Calculated properties

Compound & Space group & Case & lab value & Method & Remark & Result \\
\hline
Zn₃Cd₂S₄Se & R3m, #160 & - & - & SCAN & - & harmonic mean of the directional hole effective masses 0.426 m₀ \\
RuLiP & P-62m, #189 & - & - & PET-OMat-S (machine-learned potential) & - & second-order elastic constant C44 77.15 GPa; Hill-averaged Poisson ratio 0.279; polycrystalline P-wave velocity 6.150 km s⁻¹; polycrystalline transverse sound velocity 3.407 km s⁻¹; Debye characteristic temperature from elastic data 483.7 K \\
VTiZr₂C₄ & Pmmm, #47 & - & - & SevenNet-l3i5 (machine-learned potential) & - & V/N 11.5 Å³ per atom \\
MoW₃Se₄Te₄ & Pmm2, #25 & - & - & PET-OMat-S+D3(BJ) (machine-learned potential) & without LO-TO splitting & ω_max(Γ) 311 cm⁻¹ \\
CsCl-type RuTa & - & - & - & PBEsol & - & electronic density of states near the Fermi level (within about 0.2 eV) 1.478 states/eV per atom; mean Fermi velocity ⟨vF⟩ 3.387 10⁵ m/s; total energy with respect to the P4/mmm structure 34.33 meV/atom \\
Ti₂AlCuO₆ & R3, #146 & +1.2% biaxial strain parallel to (0001) & - & r2SCAN & doubtful & ε(0) 28.0 \\
AlInO₃ & P6₃/mmc, #194 & pressure: 9 GPa & - & PBE & - & relative volume change -4.374 % \\
GeTe & Ibam, #72 & - & GeTe (R3m): optical gap 0.8 eV (crystalline, approximate absorption edge, probably Burstein-shifted above the true gap) & rev-vdW-DF2 & doubtful: the gap is so narrow that the bands may be crossed or inverted & computed band-gap energy 0.02 eV \\
AlKSTe & Pmm2, #25 & pressure: 1.5 GPa & - & PBE+D4 & - & electronic density of states near the Fermi level (within about 0.2 eV) 0.055 states/eV per atom \\
NbHfCaSrO₆ & I-4, #82 & - & - & PBEsol & - & enthalpy of formation -3.17 eV per atom \\
LiKTe & P4/nmm, #129 & -1.5% biaxial strain parallel to (001) & - & HSEsol & - & computed band-gap energy 3.27 eV \\
MgRbF₃ & Pm-3m, #221 & lattice parameters set to KMgF₃ values & - & GW (G0W0@PBE) & - & computed minimum direct energy gap 11.96 eV \\
Cd2SSe & P3m1 & -0.75% uniaxial strain along [0001] & - & Stillinger-Weber (force field) & - & strain-induced change in total energy 0.462 meV/atom; uniaxial stress (tension positive) -0.748 GPa \\
ZrSiTe & P4/nmm, #129 & -1% uniaxial deformation along [110] & unstrained ZrSiTe (P4/nmm): volume 21.66 Å³/atom (295 K, diffraction) & PBE+D3(BJ) & - & V/N 20.5 Å³ per atom \\
Fe₄BaO₆ & C2/m, #12 & - & - & r2SCAN & - & net spin moment 0.00 μB per atom \\
Hf3ZrO8 & P1 & +0.75% biaxial strain in the (001) plane & - & SCAN & - & harmonic mean of the directional hole effective masses 1.829 m₀ \\